tetragonal ZrO2 (space group P4_2/nmc, no. 137)
functional: HSE06@PBE
computed bandgap: 6.11 eV
experiment: band gap = 5.8 eV (tetragonal)

Hf2ZrTiO8 (space group Cm), at 4 GPa
functional: PET-OMat-S (machine-learned potential)
average volume per atom: 13.4 Å³ per atom

rhombohedral Ga3Al2Sb5 (space group R3m, no. 160), at p = 3 GPa
functional: GGA-PBE
average volume per atom: 28.5 Å³ per atom

Co5PdNi (space group Cm), +1% biaxial strain in the (001) plane
functional: EAM (force field)
average volume per atom: 11.8 Å³ per atom

rhombohedral Ni2OS (space group R-3m, no. 166)
functional: PET-OMat-S (machine-learned potential)
elastic stiffness coefficient c44: 75.12 GPa
polycrystalline Poisson's ratio ν (Hill average): 0.296
polycrystalline P-wave velocity: 6.179 km s⁻¹
transverse acoustic velocity vT in polycrystalline form: 3.324 km s⁻¹
Debye temperature derived from elastic moduli: 477.8 K

WMo2N3 (space group P63/mmc)
functional: SevenNet-0 (machine-learned potential)
average volume per atom: 10.2 Å³ per atom

8H-ZnS
functional: GGA-PBE
static dielectric constant ε0: 9.3
experiment: ZnS (phase not stated): static permittivity = 8.7 (polycrystal, static (0 Hz))

InS, 2D sheet
functional: LAK
computed lowest direct bandgap: 2.247 eV

rhombohedral BiSbSe3 (space group R3m, no. 160), -1% uniaxial strain parallel to [11-20]
functional: MACE-MPA-0+D3(BJ) (machine-learned potential)
E_strain: 0.367 meV/atom
uniaxial stress (+ tensile, − compressive): -0.438 GPa

Au2Te2S, 2D sheet
functional: LDA (VWN)+SOC
DOS within ~0.2 eV of EF: 0.596 states/eV per atom

tetragonal SnGe3 (space group P-4m2, no. 115)
functional: GGA-PBEsol
lattice parameter a: 4.167 Å
unit-cell parameter c: 5.918 Å
ρ_calc: 5.440 g/cm³
average nearest-neighbor distance: 2.526 Å

zinc blende BP
functional: PBE+D3(BJ)
average volume per atom: 11.4 Å³ per atom
experiment: volume = 11.68 Å³/atom (diffraction)

orthorhombic TaNbAsP (space group Imm2, no. 44), biaxial ε∥ = +0.5%, (100) plane
functional: LDA
E_strain: 0.757 meV/atom
direction-averaged in-plane stress σip (positive for tension): 1.616 GPa

monoclinic CuGaSSe (space group Cc, no. 9)
functional: PET-OMat-S (machine-learned potential)
Voigt–Reuss–Hill shear modulus: 31.15 GPa
VRH Young's modulus: 80.88 GPa

Ba4Ti3O10 (space group Cmce), at 9 GPa
functional: GGA-PBEsol
average volume per atom: 12.9 Å³ per atom

TaWRu (space group P3m1)
functional: PET-OMat-S (machine-learned potential)
remark: without LO-TO splitting
highest phonon wavenumber at q = 0 (without LO–TO splitting): 187 cm⁻¹

ScAlN2 (space group R-3m)
functional: GW (G0W0 from PBE)
computed lowest direct bandgap: 3.886 eV

LuTaO4 (space group Pnc2)
functional: LDA
computed bandgap: 3.61 eV

monoclinic Ru3NiSi4 (space group Pm, no. 6), ε_biax = -3.6% in the (100) plane, all other strains zero
functional: r²SCAN+rVV10
DOS within ~0.2 eV of EF: 0.336 states/eV per atom

wurtzite InSb (space group P6_3mc, no. 186), biaxial ε∥ = -1%, (10-10) plane
functional: PET-MAD-S 1.6 (machine-learned potential)
remark: without LO-TO splitting
highest phonon wavenumber at q = 0 (without LO–TO splitting): 178 cm⁻¹
experiment: unstrained InSb (zinc blende, F-43m): highest zone-centre phonon = 180 cm⁻¹ (Raman spectroscopy)

triclinic Li2W2O7 (space group P-1, no. 2), biaxial ε∥ = -2%, (001) plane
functional: r²SCAN
remark: doubtful
harmonic mean of the directional hole effective masses: 3.648 m₀

GeScInTe4 (space group I-4m2)
functional: GGA-PBE
average volume per atom: 30.8 Å³ per atom

trigonal Cd4Hg2SeTe5 (space group P3m1, no. 156), biaxial ε∥ = -1.2%, (0001) plane
functional: Stillinger-Weber (force field)
E_strain: 2.430 meV/atom
direction-averaged in-plane stress σip (positive for tension): -0.962 GPa

InGa4AlP6 (space group Cm), +1.5% biaxial strain in the (100) plane
functional: GGA-PBEsol
effective mass of electrons: 0.31 m₀

MoTe2, 2D sheet
functional: HSE06
ionization potential: 5.19 eV

cubic BaCaLaAsO6 (space group F-43m, no. 216)
functional: PW91
remark: doubtful: it includes the strain energy of another functional's geometry
ΔEf: -2.56 eV/atom

In2SeS, sheet, +2% uniaxial strain in its plane, at right angles to a shortest lattice vector
functional: LDA
ionization potential: 6.30 eV

rhombohedral Hf2ZrSnS8 (space group R3m, no. 160)
functional: GGA-PBE
average volume per atom: 21.4 Å³ per atom

WMo2ReTe8, 2D sheet
functional: GGA-PBE
DOS within ~0.2 eV of EF: 0.274 states/eV per atom
spin polarization near EF: 9.64 %
highest spin magnetic moment among all atomic sites: 0.333 Bohr magnetons

trigonal NbPI (space group P3m1, no. 156)
functional: r²SCAN
DOS within ~0.2 eV of EF: 0.949 states/eV per atom
average vF: 3.088 10⁵ m/s

Pb3CdSeTe3 (space group Pmmm), -3.6% uniaxial strain along [010]
functional: GGA-PBEsol
computed bandgap: 0.00 eV

tetragonal Hf3ZrSe8 (space group P-42m, no. 111)
functional: GGA-PBE
remark: doubtful
harmonic mean of the directional hole effective masses: 0.544 m₀